Computed values

MS2 predicts that antifluorite Na₂Se (remark: doubtful: it includes the strain energy of another functional's geometry) has a heat of formation of -1.14 eV/atom. Experiment gives Na2Se (Fm-3m) a formation enthalpy of -343 kJ/mol (reaction calorimetry in liquid ammonia).
DFT-PBEsol predicts that monoclinic Ga₄ZnNi (C2/m) has a heat of formation of -0.17 eV/atom.
DFT-PBE predicts that RbNaHI (P4mm) has a heat of formation of -0.79 eV/atom.
DFT (LDA) gives monoclinic Ge₄Si₃C (Cm) (remark: doubtful: it includes the strain energy of another functional's geometry) a heat of formation of 0.29 eV/atom.
DFT (LDA) gives trigonal AlGaInSb₃ (P3m1) (remark: doubtful: it includes the strain energy of another functional's geometry) a heat of formation of -0.09 eV/atom.
DFT-PBEsol gives rhombohedral Co₆Ir (R-3) a heat of formation of 0.04 eV/atom.
optB88-vdW predicts that a 2D slab of monoclinic ordered Sb₂Se₁.₅S₁.₅ (P2/m) (1 ML) has a heat of formation of -0.29 eV/atom.
PET-OMat-S+D3(BJ) (machine-learned potential) predicts that a 2D slab of rhombohedral Sn₂HfS₆ (R-3) (1 ML) has a heat of formation of -0.79 eV/atom.
AM05 gives rhombohedral ordered Mg₀.₈Cd₀.₂Se (R3m) (remark: doubtful: it includes the strain energy of another functional's geometry) a heat of formation of -1.08 eV/atom.
AM05 predicts that hexagonal Ba₃BiN (P6₃/mmc) has a heat of formation of -1.02 eV/atom.
PET-OMat-S+D3(BJ) (machine-learned potential) gives Sn3SiC4 (P-43m) a heat of formation of 0.51 eV/atom.
DFT-PBE predicts that monoclinic Al₄GaInN₆ (Cm) (remark: doubtful: it includes the strain energy of another functional's geometry) has a heat of formation of -1.08 eV/atom.
DFT (r2SCAN) gives triclinic Al₄Ga₂P₂SbAs₃ (P1) a heat of formation of -0.53 eV/atom.
DFT (LDA) predicts that Ca4Li5Al3 (P2/m) (remark: doubtful: it includes the strain energy of another functional's geometry) has a heat of formation of -0.16 eV/atom.
PET-OMat-S (machine-learned potential) gives cotunnite-type BaBr₂ a heat of formation of -2.36 eV/atom. Experimentally, it has a formation enthalpy of -757.3 kJ/mol, or -2.616 eV/atom (298 K).
PET-OMat-S (machine-learned potential) gives Ta5As4 (I4/m) a heat of formation of -0.49 eV/atom.